Cr4Co8Ga3Al (R-3m) by PBE → net spin moment 0.75 μB/atom
CdMn2O4 (I41/a) by r2SCAN (remark: not the ground state) → net spin moment 1.14 μB/atom
Rb3Cr5O9 (P31m) by PBE+U → net spin moment 0.88 μB/atom
FeCo3Cr2O8 (#8) by PBE+U → net spin moment 0.07 μB/atom
HfVO4 (#7), ↑↓↑↓ spin stacking of (001) planes by PBEsol → net spin moment 0.00 μB/atom
cubic perovskite BaRuO3 (Pm-3m) by HSEsol → net spin moment 0.43 μB/atom; vs experiment: saturation moment per atom 0.16 μB (3C cubic perovskite)
CoInNi (#156) by vdW-DF-cx → net spin moment 0.00 μB/atom
FeZnTe2 (#160) by r2SCAN+rVV10 (remark: not the ground state) → net spin moment 0.97 μB/atom